According to HSE06 hybrid DFT, ordered Rb0.5K0.5TaO3 [R3m] has a calculated band gap Eg of 3.73 eV.

According to HSE06+D3, Ge2TeI2 [R-3m] has a calculated band gap Eg of 1.52 eV.

At the r²SCAN+U level, La3Cu2GaO9 [P-3c1] shows a calculated band gap Eg of 0.85 eV.

At the HSE06 hybrid DFT level, NaBaMgGeN3 [C2/m] shows a calculated band gap Eg of 2.87 eV.

At the HSE06 hybrid DFT level, SrAc2O4 [I-42d] shows a calculated band gap Eg of 5.41 eV.

At the rev-vdW-DF2 level, Na8Pd4TeS7 [Pm] shows a calculated band gap Eg of 0.84 eV.

According to r2SCAN meta-GGA, CsAlS2 [C2/c] has a calculated band gap Eg of 3.67 eV.

At the r²SCAN+rVV10 level, LiCuGa2 [Fm-3m] shows a calculated band gap Eg of 0.00 eV.

According to HSE06 hybrid DFT, Bi2SnS4 [R-3m] has a calculated band gap Eg of 1.03 eV. Experimentally, Bi2SnS4 (hexagonal) has a band gap of 0.54 eV.

According to HSE06 hybrid DFT, LuCu2ScS4 [P3m1] has a calculated band gap Eg of 2.06 eV.

According to HSE06+D3, ilmenite CdSnO3 [R-3] has a calculated band gap Eg of 2.97 eV. Experiment gives it a band gap of 3.07 eV (ilmenite).

At the HSE06 hybrid DFT level, pyrochlore scandium pyrogermanate shows a calculated band gap Eg of 5.60 eV.

According to r²SCANh, YTiTaO6 [P21/c] has a calculated band gap Eg of 4.88 eV.

At the HSE06 hybrid DFT level, InSb2S4Cl [C2/m] shows a calculated band gap Eg of 2.20 eV. Experiment gives InSb2S4Cl (C2/m) a band gap of 1.8 eV (UV-vis diffuse reflectance).

According to HSE06 hybrid DFT, AgAuGaAlTe4 [I-4] has a calculated band gap Eg of 1.08 eV.

According to r²SCAN+rVV10, Al2PSe [P-3m1] has a calculated band gap Eg of 1.36 eV.